compound, space group, system, method, remark, result, experiment
tungstenite (tungsten disulphide), P6₃/mmc, "+2.25% shear, axes [0001] and [11̄00]", optB88-vdW, -, strain energy 0.424 meV/atom; shear stress 0.324 GPa, -
SrZn₂GeP, I4mm, -, DFT-PBEsol, -, resistivity–mean free path product in the basal plane 18.69 10⁻¹⁶ Ω m²; out-of-plane (c-axis) ρλ product 88.62 10⁻¹⁶ Ω m²; ν_VRH 0.323; longitudinal wave velocity of the polycrystalline aggregate 4.081 km s⁻¹; vt (polycrystal) 2.088 km s⁻¹; elastic-constant Debye temperature TD 255.9 K, -
BaSrTiS4, P21/m, -, DFT-r2SCAN, -, theoretical band gap Eg 2.5 eV, -
CeCoGe3, I4mm, +0.5% uniaxial strain along [100], PET-OMat-S (machine-learned potential), -, average volume per atom 18 Å^3/atom, unstrained CeCoGe3 (I4mm): volume 18.34 Å³/atom (diffraction)
B₃P₂Bi, P3m1, -, DFT-HSE06, -, ΔEf 0.2 eV per atom, -
W₂Si, I4/mcm, -, r2SCAN-L, -, DOS within ~0.2 eV of EF 0.602 states/eV per atom, -
ZrSn₅O₃, P31m, -, DFT-r2SCAN, -, D_calc 5.915 g/cm^3; mean NN distance 2.421 Å; cell length a 5.470 Å; unit-cell parameter c 7.940 Å; avg. 1NN shell distance (Sn site) 3.372 Å, -
K₄ZnSb₂, R3̄m, -1% (101̄0) biaxial strain, DFT-HSE06, -, theoretical Eg (direct) 1.520 eV; strain energy 0.841 meV/atom; avg. in-plane stress (+ = tension) -0.318 GPa, -
Li₂SrSiS₄, I4̄2m, -, DFT-PBEsol, -, C13 30.96 GPa; C33 60.57 GPa; C44 26.63 GPa; ν_VRH 0.265; longitudinal wave velocity of the polycrystalline aggregate 5.476 km s⁻¹; vt (polycrystal) 3.095 km s⁻¹, -
InAlPAs, Pmm2, +1% biaxial strain in the (001) plane, DFT-PBEsol, -, theoretical band gap Eg 1.0 eV, -
BaSrCaFeSe₆, F4̄3m, -, DFT-r2SCAN, -, lowest zone-centre optic mode frequency (negative when imaginary) -51.66 cm-1, -
Sn₃Si₆C, Imm2, +2% (001) biaxial strain, TASK, -, theoretical band gap Eg 0.0 eV, -
Ti₂Pt₂GeSi, R3m, "-3% (0001) biaxial strain, out-of-plane dimension fixed", DFT-r2SCAN, -, total (electronic + ionic) dielectric constant 21, -
PdAu₂InSb, P3m1, in the PdNi₂InSb lattice, DFT-PBEsol, without LO-TO splitting, top zone-centre optical mode 260 cm-1, -
CdZnS₂, R3m, under uniaxial strain of -2.4% in the [0001] direction, DFT-r2SCAN, -, theoretical band gap Eg 1.9 eV, -
TiW₂Ir, P4₂/mmc, -, DFT-r2SCAN, -, ΔEf -0.3 eV per atom, -
Rb₄HIBr₂, P2/m, -, optB88-vdW, -, lowest zone-centre optic mode frequency (negative when imaginary) 22.70 cm-1, -
Ti4RuPd, P4/mmm, -, DFT-HSE06, "doubtful: the average over energy may be far from the value at the Fermi level itself, and can even change the other way", DOS within ~0.2 eV of EF 0.509 states/eV per atom, -
V3Se2, I4/mmm, -, rVV10, -, ΔEf -0.5 eV per atom, -
In2SnGeS4, P2/m, -, DFT-PBEsol, -, average volume per atom 22 Å^3/atom, -
ZrNi₂Si₂, I4/mmm, under uniaxial strain of -0.75% in the [001] direction, DFT-PBEsol, -, DOS within ~0.2 eV of EF 0.572 states/eV per atom; unscreened plasma energy averaged over polarisation directions 5.314 eV; unscreened plasma energy in the basal plane 4.651 eV; Drude ħω_p (c-axis component) 6.438 eV; ρ0λ averaged over transport directions 9.443 10⁻¹⁶ Ω m²; resistivity–mean free path product in the basal plane 11.42 10⁻¹⁶ Ω m², -
TaMoVCrC₂, P4mm, under uniaxial strain of +2% in the [110] direction, DFT-HSE06, without LO-TO splitting, top zone-centre optical mode 738 cm-1, -
BaRh₂Zn, R3̄m, -, MS-PBEl, -, DOS within ~0.2 eV of EF 0.680 states/eV per atom; average vF 2.248 10⁵ m/s, -
AgGaP₂Se₅S, P1, -, HSE06+D3, -, theoretical Eg (direct) 1.809 eV, -
AlBNP, P3m1, at a pressure of 10 GPa, r2SCAN-L, -, theoretical band gap Eg 1.4 eV, -
B2 MgY, -, -, DFT (LDA), -, C44 41.94 GPa; ν_VRH 0.293, C44 39 GPa
Zr3Zn2In, P4/mmm, -, r2SCAN+SOC, -, ΔEf -0.3 eV per atom, -
Si₅Sn, P3m1, -, DFT (LDA), -, C44 48.60 GPa; ν_VRH 0.243; calculated Vickers hardness (empirical relation) 7.790 GPa; longitudinal wave velocity of the polycrystalline aggregate 6.758 km s⁻¹; vt (polycrystal) 3.936 km s⁻¹; elastic-constant Debye temperature TD 467.2 K, -
InGa₃P₃As, R3m, "-1.5% (0001) biaxial strain, out-of-plane dimension fixed", LAK, -, theoretical Eg (direct) 1.242 eV, -
Al₂Zr₂Zn, I4/mmm, -, DFT-PBEsol, -, average volume per atom 18 Å^3/atom, -
LuZnPO, R3̄m, "-2.4% [11̄00] uniaxial strain, lateral dimensions fixed", DFT-r2SCAN, without LO-TO splitting, top zone-centre optical mode 494 cm-1, -
chalcopyrite silver aluminum diselenide, -, under uniaxial strain of +2% in the [100] direction, DFT-r2SCAN, -, total (electronic + ionic) dielectric constant 9, -